Task: estimate the SevenNet-0 (machine-learned potential) result for GaCuO2 [P3m1].
Answer: bulk modulus 112 GPa
When GaCuO2 (delafossite, R-3m) is measured, the bulk modulus is 202 GPa (powder).

Task: estimate the MACE-MPA-0 (machine-learned potential) result for Hg4Sb [R-3m] (pressurized to 3 GPa).
Answer: volume 24.8 Å³ per atom

Q: What does DFT-PBEsol give for Co2Ir [P-3m1] (under uniaxial strain of +2.4% in the [0001] direction, other dimensions fixed) (remark: not the ground state)?
A: The density of states within about 0.2 eV of the Fermi level is 1.317 states/eV per atom, the mean Fermi velocity is 3.072 10⁵ m/s, the spin polarisation near the Fermi level is -22.62 %, the largest spin moment on one atom is 1.690 μB, the energy relative to the unstrained cell is 9.211 meV/atom and the uniaxial stress, positive in tension is 10.14 GPa.

Q: What does PET-OMat-S (machine-learned potential) give for CoNi2Cu [R3m] (+1.2% uniaxial strain along [11-20])?
A: The energy relative to the unstrained cell is 1.012 meV/atom and the uniaxial stress, positive in tension is 2.465 GPa.

Q: What does DFT (LDA) give for rock-salt NiO (under biaxial strain of +0.75% in the (001) plane) (remark: not the ground state)?
A: The calculated band gap is 0.00 eV.
Experimentally, unstrained NiO (rocksalt (cubic), Fm-3m) has a band gap of 4.3 eV.

Q: What does DFT-PBE give for SrPbSn2O6 [Pmm2] (remark: doubtful)?
A: The hole mass (harmonic mean over directions) is 1.707 m_e.

Q: What does DFT-PBE give for GaAlSc3N5 [Imm2]?
A: The calculated smallest direct gap is 1.094 eV.

Q: What does DFT-PBEsol give for In3Pb5 [P3m1]?
A: The density is 10.17 g/cm³, the mean distance to the nearest neighbour is 3.339 Å, the lattice constant a is 3.459 Å, the lattice constant c is 21.75 Å and the mean distance from the Pb site to its 12 nearest neighbours is 3.439 Å.

Task: estimate the DFT-r2SCAN result for LaKSiS4 [P21/m] (-1% [100] uniaxial strain).
Answer: volume 25.9 Å³ per atom

Q: What does DFT-PBE give for WReP4 [Cm]?
A: The density of states within about 0.2 eV of the Fermi level is 0.343 states/eV per atom.

Q: What does DFT-PBEsol give for ZnMgO2 [P-4m2] (pressurized to 15 GPa)?
A: The calculated smallest direct gap is 2.163 eV.
As measured, ZnMgO2 (alloy, P63mc) has a band gap of 4.5 eV (film).

Task: estimate the DFT-r2SCAN result for Co4HfZrSi4 [C2/m].
Answer: volume 13.2 Å³ per atom

Q: What does PET-MAD-S 1.6+D3(BJ) (machine-learned potential) give for In4N3Cl3 [Cm] (under biaxial strain of +0.5% in the (001) plane)?
A: The volume is 20.5 Å³ per atom.

Task: estimate the DFT-PBEsol result for Co3Mo [Pm-3m].
Answer: lowest optical phonon at the zone centre (negative if imaginary) 174.5 cm⁻¹

Q: What does LDA (VWN) give for AlBN2 [P-6m2]?
A: The calculated smallest direct gap is 2.299 eV.

Q: What does DFT-r2SCAN give for TaCrTe4 [P-6m2] (remark: doubtful: the cells may be in different spin or electronic states, so their differences needn't come from the stated change)?
A: The density of states within about 0.2 eV of the Fermi level is 0.733 states/eV per atom.

Q: What does DFT-PBEsol give for Mn2As [P4/nmm]?
A: The density of states within about 0.2 eV of the Fermi level is 0.608 states/eV per atom, the spin polarisation near the Fermi level is -30.31 % and the largest spin moment on one atom is 2.897 μB.
Measurements on it find an ordered moment of 3.7 μB (tetragonal, powder, for Mn, Mn(I) site, neutron diffraction).

Task: estimate the DFT-PBE result for SnSi2Ge3 [Cm] (Cm-ordered).
Answer: volume 24.5 Å³ per atom

Q: What does DFT-PBE give for AlSr3As3 [Cmce] (-3% [100] uniaxial strain)?
A: The volume is 28.8 Å³ per atom.
As measured, unstrained AlSr3As3 (Cmce) has a volume of 28.48 Å³/atom (200 K, diffraction).

Task: estimate the DFT-PBE result for Cd2AsI [R-3m].
Answer: volume 27.9 Å³ per atom

Task: estimate the SevenNet-0 (machine-learned potential) result for NbV2TiO8 [Immm].
Answer: volume 11.0 Å³ per atom

Task: estimate the PBE0 result for cubic TiPbO3.
Answer: calculated band gap 3.46 eV

Q: What does DFT-PBE give for Sr3SiSe [P3m1] (pressurized to 4 GPa)?
A: The change in volume is -13.68 %.

Task: estimate the DFT-PBE result for Sn2GeC5 [Pmm2].
Answer: volume 15.6 Å³ per atom

Task: estimate the DFT-PBE result for BiFeSrBaSe6 [F-43m] (pressurized to 0.5 GPa).
Answer: volume 28.3 Å³ per atom

Q: What does DFT-PBEsol give for ceria (CeO2) [Fm-3m]?
A: The shear modulus (Hill average) is 79.36 GPa, the Young's modulus (Hill average) is 209.4 GPa, the elastic constant C11 is 355.8 GPa, the elastic constant C12 is 111.6 GPa and the elastic constant C44 is 59.08 GPa.
In the lab, it shows a shear modulus of 82.7 GPa (cubic fluorite, ceramic, ultrasonic shear sound speed and XRD density), a Young's modulus of 215 GPa (polycrystal, nanoindentation), a C11 of 403 GPa (fluorite, single crystal, 298 K), a C12 of 105 GPa (Brillouin scattering) and a C44 of 60 GPa (fluorite, single crystal, 298 K).

Task: estimate the DFT-PBE result for Ru3Sr2BaO9 [P4/mmm].
Answer: spin polarisation near the Fermi level -6.29 %

Q: What does MACE-MPA-0+D3(BJ) (machine-learned potential) give for ilmenite SnCdO3 (under biaxial strain of +2% in the (10-10) plane)?
A: The volume is 13.5 Å³ per atom.

Q: What does MACE-MPA-0 (machine-learned potential) give for Al2NiRh [P4/mmm] (+1.2% [001] uniaxial strain) (remark: without LO-TO splitting)?
A: The highest zone-center phonon frequency is 358 cm⁻¹.

Task: estimate the PET-OMat-S (machine-learned potential) result for Ta2VSi6 [C222].
Answer: volume 14.1 Å³ per atom

Task: estimate the SevenNet-0 (machine-learned potential) result for Pt6CoSi [P4/mmm].
Answer: formation energy -0.22 eV per atom

Q: What does DFT-PBE give for CoKO2 [I-4]?
A: The lattice constant a is 5.764 Å, the lattice constant c is 7.277 Å, the density is 3.572 g/cm³ and the mean distance to the nearest neighbour is 2.073 Å.
Experimentally, CoKO2 (tetragonal, P4/nmm) has a density of 3.65 g/cm³ (powder, directly measured, not X-ray density).